compound	symmetry	system	functional	result	experiment
ordered Al0.875In0.125As	P-3m1, trigonal	-	r²SCAN	density 4.993 g/cm3; average nearest-neighbor distance 2.618 angstrom; unit cell dimension a 7.573 angstrom; cell length c 6.046 angstrom; average nearest-neighbor distance at the 6-coordinate As site 2.659 angstrom	-
Pb2CdSSe2	I4mm	-	vdW-DF-cx	density of states within about 0.2 eV of the Fermi energy 0.061 states/eV per atom	-
zirconium silver germanide (ZrAgGe)	I4/mmm, tetragonal	with the lattice vectors of ZrCuGe	r²SCAN	average nearest-neighbor distance 2.613 angstrom; average nearest-neighbor distance at the 12-coordinate Ag site 2.785 angstrom	-
MoAu5 intermetallic	P-62m, hexagonal	-	HISS	calculated E_gap 0.00 eV	-
AuIn2 intermetallic	Pnma, orthorhombic	-0.8% (100) biaxial strain	AM05	calculated E_gap 0.00 eV	unstrained AuIn2 (Fm-3m): band gap 0 eV (a metal, no gap)
Ru4CoNi3 intermetallic	Imm2, orthorhombic	-	r²SCAN	polycrystalline longitudinal elastic wave velocity vl 6.174 km s⁻¹; polycrystalline transverse sound velocity 3.163 km s⁻¹; Debye temperature from elastic constants 458.2 K	-
barium dititanate (BaTi2O5)	Pnma, orthorhombic	under uniaxial strain of +1.6% in the [010] direction	PET-MAD-S 1.6 (machine-learned potential)	volume per atom 13.8 Å^3/atom	unstrained BaTi2O5 (C2): volume 12.70 Å³/atom (293 K, diffraction)
1T-tantalum diselenide	-	-	r²SCAN+rVV10	density of states within about 0.2 eV of the Fermi energy 0.521 states/eV per atom; mean Fermi velocity ⟨vF⟩ 5.190 10⁵ m/s; G_VRH 29.30 GPa; E_Hill 71.37 GPa; C11 145.2 GPa; C12 28.27 GPa	-